First-principles data

Task: estimate the r2SCAN meta-GGA result for ScMg2KS4 in P-3m1.
Answer: crystal density 2.36 g cm⁻³, decomposition energy ΔE_d (compound minus competing phases) 43 meV per atom and atomization energy per atom 4.32 eV per atom

Q: What does Boltzmann equation in PET-MAD, on a structure that the potential relaxed and DFT didn't give for Ir2Fe2BaSb12 in C2/m (temperature: 300, grain: 50)?
A: The orientationally averaged lattice thermal conductivity κ_lat with grain-boundary scattering (d = 50 nm, T = 300 K, ML potential, BTE) is 3.23 W/m-K.

Task: estimate the r2SCAN+U result for VLi2O3 in C2/c.
Answer: elastic shear modulus 79 GPa and elastic modulus (E) 192 GPa

Task: estimate the r2SCAN meta-GGA result for HgMg2Te3 in P3_1.
Answer: enthalpy of formation -0.76 eV per atom

Task: estimate the r2SCAN meta-GGA result for Sn3Ti8Sr4BaO24 in Pmm2.
Answer: atomic volume 13.2 Å³ per atom

Task: estimate the r2SCAN+U result for ErCuO2 in R-3m.
Answer: enthalpy of formation -2.73 eV per atom

Q: What does r2SCAN+rVV10 give for Be4ZnTe5 in I-4m2?
A: The elastic shear modulus is 38 GPa and the elastic modulus (E) is 94 GPa.

Q: What does HSE06+D3 give for Mo2AsTe4 in P-3m1 (temperature: 300) (remark: k-mesh untested)?
A: The largest principal value of the lattice thermal conductivity tensor at 300 K (HSE06, phonon BTE) is 24.75 W/m-K, the average isotopically pure lattice thermal conductivity at 300 K (BTE, HSE06) is 18.33 W/m-K, the phonon thermal conductivity along a at 300 K from the BTE with HSE06 force constants is 24.75 W/m-K, the κ_L along b at 300 K (BTE, HSE06) is 24.75 W/m-K and the lattice thermal conductivity along the c axis at 300 K (BTE, HSE06) is 1.92 W/m-K.

Task: estimate the r2SCAN0 result for Hg6Ca5O11 in Cmcm.
Answer: calculated band-gap energy 4.79 eV

Task: estimate the r2SCAN+U result for MnAlF5 in Cmcm.
Answer: enthalpy of formation -3.47 eV per atom

Task: estimate the r2SCAN meta-GGA result for Y3CaO2N2 in R-3m.
Answer: crystal density 5.35 g cm⁻³, decomposition energy ΔE_d (compound minus competing phases) 5 meV per atom, atomization energy per atom 6.32 eV per atom and density of states at the Fermi energy 0.13 per eV per atom

Q: What does r2SCAN meta-GGA give for ScY2Na3S6 in C2/m?
A: The enthalpy of formation is -2.10 eV per atom.

Task: estimate the r2SCAN+rVV10 result for the (111) face of Hg2GeSe4 in Fddd (remark: perhaps lowered by a distortion).
Answer: surface formation energy 0.18 J/m2

Q: What does r2SCAN, with independent particles give for RuCoSi2 in P2_1 (gap: own, wavelength: 193, period: 100, width: 30, height: 150)?
A: The n (film, λ = 193 nm) is 2.80 and the 193 nm k value of the film is 2.35.

Task: estimate the r2SCAN+U result for Ti5Zn3Mg2O15 in Cc.
Answer: enthalpy of formation -2.88 eV per atom

Q: What does HSE06 hybrid DFT give for Al2GaZn4Au3Li10As10 in C222?
A: The calculated minimum direct band gap is 0.99 eV, the crystal density is 5.58 g cm⁻³ and the decomposition energy ΔE_d (compound minus competing phases) is 47 meV per atom.

Q: What does r2SCAN meta-GGA give for half-Heusler CdLiSb?
A: The calculated minimum direct band gap is 0.77 eV.

Task: estimate the r2SCANh result for yttrium titanium tantalate in P-3.
Answer: electronic contribution to the dielectric constant 4.37, lowest optical phonon frequency ω_opt(Γ) 31 cm-1 and frequency of the highest optical mode at the Γ point (LO–TO splitting included) 776 cm-1

Task: estimate the DD-r2SCANH result for Be2Si2C3 in P4_2/nmc.
Answer: bandgap difference (lowest direct − fundamental, DD-r2SCANH) 0.15 eV

In the lab, MgTa2O6 (P42/mnm) shows a refractive index of 2.07 (in the basal plane, direct focusing in a polarizing microscope).
Task: estimate the HSE06 with independent particles, at long wavelengths result for MgTa2O6 in P42/mnm (wavelength: 193).
Answer: static refractive index (HSE06, independent-particle approximation) 2.05 and static birefringence Δn (HSE06, IPA) 0.083

Q: What does r2SCAN+rVV10 give for RhIrSe3 in R-3?
A: The crystal density is 9.37 g cm⁻³ and the atomization energy per atom is 4.72 eV per atom.

Q: What does r2SCAN+rVV10 give for In2NaCsTe4 in P4/mcc?
A: The atomic volume is 34.5 Å³ per atom.

Task: estimate the Boltzmann transport at a constant relaxation time (r2SCAN's bands fitted to HSE06's, with spin-orbit coupling) result for lithium nitride in Pm-3m (temperature: 600, bands: hse06, doping: 21).
Answer: (S²σ)_max for electron doping (CRTA, τ = 10 fs, T = 600 K) 6.9 μW/(cm K²), (S²σ)_max for electron doping along the highest-PF axis (CRTA, τ = 10 fs, T = 600 K) 6.9 μW/(cm K²), best-to-worst-axis S²σ ratio at 600 K, at the electron concentration that maximises the best-axis S²σ 1.0, Seebeck coefficient at 600 K and a hole concentration of 10²¹ cm⁻³ in the constant relaxation time approximation 198 μV K⁻¹, hole conductivity effective mass at p = 10²¹ cm⁻³ and 600 K 2.66 m0 and Fermi surface complexity factor at a hole concentration of 10²¹ cm⁻³ and 600 K 2.4

Task: estimate the Boltzmann equation in r2SCAN result for MgHgSi2As4 in I-4.
Answer: relative coherence contribution to the lattice thermal conductivity at 300 K (BTE, r2SCAN) 2.51 %, highest-to-lowest directional ratio of lattice thermal conductivity κ_l at 300 K obtained by solving the BTE with r2SCAN force constants 1.14, 300 K lattice thermal conductivity (LTC) in the lowest-κ direction from r2SCAN Boltzmann transport calculations 3.24 W/m-K, mean relative phonon linewidth at 300 K (BTE, r2SCAN) 1.38 % and κ_l,avg (300 K, phonon BTE, r2SCAN) 3.53 W/m-K

Q: What does r2SCAN+rVV10 give for Li3LuAt6 in C2?
A: The atomic volume is 35.3 Å³ per atom.

Task: estimate the r2SCAN+rVV10 result for GaCu3Te4 in I-42m.
Answer: bulk modulus 62 GPa

Q: What does r2SCANh give for Sn5CdRh4NbSc4Li5 in I-4?
A: The calculated band-gap energy is 1.33 eV.

As measured, MoO3 (Pnma) has a density of 4.632 g/cm³.
Task: estimate the r2SCAN+U result for molybdenum(VI) oxide in Pna2_1.
Answer: crystal density 4.33 g cm⁻³ and decomposition energy ΔE_d (compound minus competing phases) 7 meV per atom

Q: What does r2SCAN meta-GGA give for Pt3Co in Cmmm?
A: The enthalpy of formation is -0.11 eV per atom.

Q: What does r2SCAN+rVV10 give for La2SnS4 in I-42d?
A: The crystal density is 5.24 g cm⁻³ and the atomization energy per atom is 5.38 eV per atom.

Q: What does r2SCAN meta-GGA give for Be2GeSiN4 in Pmn2_1?
A: The calculated minimum direct band gap is 4.91 eV.

Task: estimate the r2SCAN meta-GGA result for ZrY3O in Pm-3m.
Answer: elastic shear modulus 40 GPa and elastic modulus (E) 102 GPa